Calculated properties

r2SCAN+D3(BJ)-ATM gives RbAgBr2 [P4/nmm] (remark: without LO-TO splitting) a highest optical phonon frequency at Γ of 170 1/cm.
LDA predicts that Td-WSe2 [Pmn2_1] has a theoretical energy band gap of 0.00 eV. When WSe2 (P63/mmc) is measured, the band gap is 1.25 eV (an indirect gap, at an unstated temperature).
LDA predicts that CsCl-type FeSi (under biaxial strain of +2% in the (110) plane, other dimensions fixed) (remark: without LO-TO splitting) has a highest optical phonon frequency at Γ of 322 1/cm. In the lab, unstrained FeSi (cubic B20, P213) shows a highest zone-centre phonon of 454 cm⁻¹ (single crystal, 4 K, far-infrared reflectivity).
r²SCAN predicts that ScSeF [C2/m] (+0.75% (001) biaxial strain) has a theoretical minimum direct band gap of 2.050 eV.
HISS+SOC gives MgZn3Se4 [R3m] a volume per atom of 23.5 Å³/atom.
GGA-PBEsol predicts that Na2LaBiTe2S2 [P2/m] has a ⟨ε∞⟩ of 8.249 and an orientationally averaged refractive index in the long-wavelength limit of 2.872.
PET-OMat-S (machine-learned potential) gives Sr8RuIr3 [Pm-3m] a Debye temperature ΘD from the average sound velocity of 164.7 K.
r²SCAN predicts that Sn4SiGe3 [Pmm2] has a ΔHf of 0.10 eV/atom.